DFT results

formula  space group  system  functional  remark  result  experimental value
ScPt2Si2  C2/m, #12  -  r²SCAN+SOC  -  density of electronic states g(E) within roughly 0.2 eV on either side of the Fermi level 0.311 states/eV per atom  -
ordered Ge0.8Sn0.2  C2/m, #12  -  rev-vdW-DF2  -  density of electronic states g(E) within roughly 0.2 eV on either side of the Fermi level 0.043 states/eV per atom  -
BeZnPb2SbPAs2  P1, #1  -  DFT-PBEsol  -  density of electronic states g(E) within roughly 0.4 eV on either side of the Fermi level 0.156 states/eV per atom; Hill-averaged shear modulus GH 27.42 GPa; VRH Young's modulus 70.67 GPa; maximum phonon frequency at Γ (simulation cell) 544.6 cm-1; mixing energy relative to BeZnPb2P2As2 and BeZnPb2Sb2As2 in the P1 structure 10.03 meV per atom; ν (Hill average) 0.289  -
BeS  P42/mnm, #136  +1.5% (001) biaxial strain  DFT-r2SCAN  -  cell volume per atom 15.5 Å3/atom  -
Cu2GeTe3  Imm2  -2.25% uniaxial strain along [001]  DFT-PBEsol  -  lowest zone-center optical phonon frequency (negative if imaginary) 45.51 cm-1  -
Al2Ga2GeSb2Te  C2  -  DFT-r2SCAN  -  hole effective mass mh* harmonically averaged over directions 0.244 m_0; maximum phonon frequency at Γ (simulation cell) 354.4 cm-1; mixing energy relative to Ga4GeSb2Te and Al4GeSb2Te in the I-42m structure 1.852 meV per atom  -
InCu2Sn4  R-3m, #166  -2% (11-20) biaxial strain  PET-OMAD-S (machine-learned potential)  without LO-TO splitting  highest phonon wavenumber at q = 0 (without LO–TO splitting) 175 cm-1  -
BaLaCd2Zn2  P-3m1, #164  -  DFT-r2SCAN  -  product of resistivity and electron mean free path along the c direction 41.22 10⁻¹⁶ Ω m²  -
ZrAgAl2  P4/mmm, #123  -  DFT (LDA)  -  formation enthalpy -0.43 eV/atom  -
Pd4Mg3In5  P-43m, #215  -  DFT-PBEsol  -  density of electronic states g(E) within roughly 0.4 eV on either side of the Fermi level 0.446 states/eV per atom; Hill-averaged shear modulus GH 23.29 GPa; VRH Young's modulus 63.80 GPa; elastic modulus C11 115.3 GPa; elastic modulus C12 65.00 GPa; elastic modulus C44 22.13 GPa  -
Ga7N2P4As  R3m  -  DFT-PBEsol  -  compression modulus 93 GPa  -
As2OSeS  P1, #1  -  HSE06+D3(BJ)  -  compression modulus 21 GPa  -
Ag2CdTiTe4  I-42m, #121  -  PBEsol+DMFT  -  max. long-lived d moment (PM state) 0.039 Bohr magnetons; max. d-shell μ_inst 1.548 Bohr magnetons  -
WMoGe4  Cmmm  -  HISS  -  density of electronic states g(E) within roughly 0.2 eV on either side of the Fermi level 0.064 states/eV per atom  -
Hg3Ga3TeSe2I3  P31m, #157  -  HSE06+D3  -  calculated bandgap energy 1.53 eV  -
MnS2  R-3m, #166  -  DFT-HSE06  -  highest spin moment of any atom 3.385 Bohr magnetons  MnS2 (Pa-3): ordered moment = 5 μB (for Mn, 4.2 K)
Mg2Hg2Se3Te  P3m1  +2% biaxial strain in the (0001) plane  GW (G0W0 from HSE06)  -  calculated bandgap energy 1.00 eV  -
CrAu4  C2/m, #12  -  DFT-HSE06  -  calculated bandgap energy 0.00 eV  -
RbLi2F3  Immm  -  AM05  doubtful: it relaxed to a cell whose proportions differ from the given one's by over 8%  compression modulus 43 GPa  -
MgZn4Se2Te3  R3m, #160  +2% strain along [1-100], no Poisson relaxation  DFT-HSE06  -  lowest zone-center optical phonon frequency (negative if imaginary) 29.51 cm-1  -
BeSiP2  Pna21, #33  -  DFT-PBEsol  -  cell volume per atom 16.5 Å3/atom  -
MgCd2HgS4  I-42m, #121  +0.5% (001) biaxial strain  DFT-r2SCAN  without LO-TO splitting  highest phonon wavenumber at q = 0 (without LO–TO splitting) 342 cm-1  -
MgAu2F8  C2/m, #12  -4.5% (001) biaxial strain, out-of-plane dimension fixed  rVV10  without LO-TO splitting  highest phonon wavenumber at q = 0 (without LO–TO splitting) 635 cm-1  -
MnGa4  Im-3m, #229  -  MACE-MPA-0 (machine-learned potential)  -  cell volume per atom 17.9 Å3/atom  -
MgTiAu2  P63/mmc, #194  -  DFT-PBEsol  doubtful  phonon-limited in-plane resistivity ρab at 300 K 108.5 micro-ohm cm; c-axis electron-phonon resistivity at 300 K 101.6 micro-ohm cm; electron-phonon coupling strength λ 0.533; 300 K electron mean free path 5.274 nm  -
Ca2LaNi  P4mm, #99  -  DFT-PBEsol  -  compression modulus 31 GPa  -
Mn2FeIn  F-43m  -  HSE12  not the ground state; doubtful; without LO-TO splitting  highest phonon wavenumber at q = 0 (without LO–TO splitting) 199 cm-1  -
Hf2Mo  Cmcm, #63  +2% strain along [010], no Poisson relaxation  DFT-r2SCAN  without LO-TO splitting  highest phonon wavenumber at q = 0 (without LO–TO splitting) 188 cm-1  -
CsNbO3  R3m  -  HSE12  -  cell volume per atom 15.3 Å3/atom  CsNbO3 (P21/c): volume = 18.67 Å³/atom (diffraction)
wurtzite-stannite MgCu2SiSe4  -  uniaxial [010] strain of -2.4%  DFT-r2SCAN  -  static dielectric constant 9.0  -
RbBa2TaO5  Immm  -0.8% biaxial strain in the (010) plane  SevenNet-l3i5+D3(BJ) (machine-learned potential)  -  cell volume per atom 17.9 Å3/atom  -
LiAg2In3O6  C2/m  -  DFT-PBEsol  -  compression modulus 114 GPa  -